{"compound": "BLiSTe", "space_group": "Pmm2", "system": "neutral Li vacancy (V(Li)), cell size N_atoms = 32", "method": "DFT-PBEsol", "displacement d_max of the most displaced host atom [Å]": 0.369}
{"compound": "ordered W₀.₅Mo₀.₅Se₂", "space_group": "Pmma", "system": "nanosheet, 2-layer stack", "method": "r²SCAN+D3(BJ)", "cleavage energy [J m⁻²]": 0.47}
{"compound": "CuO₂Sn", "space_group": "P4mm", "method": "LDA+U", "remark": "doubtful", "N(E) within ~0.2 eV of EF [states/eV per atom]": 0.382}
{"compound": "As₂CoEuMn", "space_group": "I4̄m2", "system": "(100) face, 7.9 Å slab", "method": "DFT-PBEsol", "workfunction [eV]": 4.00}
{"compound": "GaS", "system": "sheet", "method": "DFT-PBE", "maximum zone-centre phonon frequency ω_max of the modelled cell [cm^-1]": 357.7}
{"compound": "HfNi2Si2", "space_group": "I4/mmm", "method": "DFT-PBEsol", "N(E) within ~0.4 eV of EF [states/eV per atom]": 0.523}
{"compound": "C54-titanium disilicide", "system": "(100) face, 4.8 Å slab", "method": "optB88-vdW", "workfunction [eV]": 4.16, "experiment": "TiSi2 (Fddd): work function = 4 eV"}
{"compound": "Hf3S5Se", "space_group": "P3m1", "system": "As substituting for S (site 1 of 5), 1 in 20", "method": "DFT-PBE", "computed electronic gap between occupied and empty levels [eV]": 0.000}
{"compound": "arsenopyrite-type RuSSb", "system": "(001) face, 11.5 Å slab", "method": "hybrid DFT (HSE06)", "workfunction [eV]": 4.95}
{"compound": "MgO₃Zn₂", "space_group": "P3m1", "system": "Sb-for-Mg substitution (Sb(Mg)) (site 2 of 2), 1/6 substitution", "method": "PBE+D3", "remark": "doubtful: it includes the strain energy of another functional's geometry", "substitution energy [eV]": 5.81}
{"compound": "IrRuSe4", "space_group": "P21/c", "method": "DFT-PBEsol", "mean atomic volume [A^3/atom]": 17.6}
{"compound": "GeSi5", "space_group": "Imm2", "system": "Mg substituting for Si (next to 2 Ge and 2 Si), 1 in 25", "method": "DFT-PBE", "substitution energy [eV]": 1.99}
{"compound": "In₃N₆Sc₂Y", "space_group": "C2/m", "system": "(100) face, 13.9 Å slab", "method": "DFT-PBEsol", "computed band gap [eV]": 1.39}
{"compound": "ordered Sc₀.₇₅In₀.₂₅N", "space_group": "R3̄m", "system": "(112̄0) face, 8.1 Å slab", "method": "DFT (LDA)", "computed Eg^dir [eV]": 0.502}
{"compound": "wurtzite CuCl", "space_group": "P63mc", "system": "(11-20) surface, 7.4 Å film", "method": "PBE+D3(BJ)", "E_vac − E_VBM [eV]": 5.31}
{"compound": "Al₂InN₃", "space_group": "Cmc2₁", "system": "(110) face, 9.8 Å slab", "method": "DFT-PBE", "computed Eg^dir [eV]": 1.572}
{"compound": "Cd₂O₄Pb", "space_group": "Fd3̄m", "method": "MACE-MPA-0 (machine-learned potential)", "mean atomic volume [A^3/atom]": 15.2}
{"compound": "wurtzite magnesium selenide", "system": "(112̄0) face, 8.4 Å slab", "method": "DFT (r2SCAN)", "electron affinity [eV]": 3.14}
{"compound": "L12 Ni3Fe", "space_group": "Pm-3m", "system": "(111) surface, 6.1 Å film", "method": "DFT-PBE", "nearest-neighbor distance averaged over all atoms [Å]": 2.472, "vertical distance between the film's topmost and bottommost nuclei [Å]": 4.039, "shortest interatomic distance [Å]": 2.466}
{"compound": "ReSTe", "space_group": "I4̄m2", "method": "PBE0", "computed maximum gap around the Fermi energy [eV]": 1.228, "computed electronic gap between occupied and empty levels [eV]": 1.228}
{"compound": "rhombohedral germanium monotelluride", "system": "(112̄0) face, 12.5 Å slab", "method": "BLYP", "computed band gap [eV]": 0.64, "experiment": "bulk GeTe (distorted rock salt, R3m): band gap = 0.6 eV"}
{"compound": "rock-salt yttrium mononitride", "system": "(001) face, 7.4 Å slab", "method": "WC", "E_vac − E_VBM [eV]": 2.92}
{"compound": "rubidium hexafluoroantimonate (RbSbF₆)", "space_group": "R3̄", "system": "(112̄0) face, 7.7 Å slab", "method": "r²SCAN+D3(BJ)-ATM", "electron affinity [eV]": 3.77}
{"compound": "SrMg2FeH8", "space_group": "P-3m1", "system": "(10-10) surface, 7.8 Å film", "method": "DFT-PBEsol", "remark": "doubtful", "surface energy per unit area [J m⁻²]": 0.64}